Calculated properties

## Hf2SSe3 (P21/m)
HSE06+D3(BJ) results
theoretical VBM–CBM gap: 1.3 eV
expt.: Hf2SSe3 (alloy, P-3m1): band gap 1.35 eV (300 K, optical absorption edge)

## In8Mg (I4/mmm)
r2SCAN+D3(BJ)-ATM results
remark: doubtful
DOS near E_F (about ±0.4 eV): 0.435 states/eV per atom

## Sc3As2Se (C2/c)
TM results
DOS near E_F (about ±0.4 eV): 0.337 states/eV per atom

## AuCo2Zr2(100) surface (P4/mbm), 10.3 Å film
EAM (force field) results
surface energy σ: 1.7 J/m^2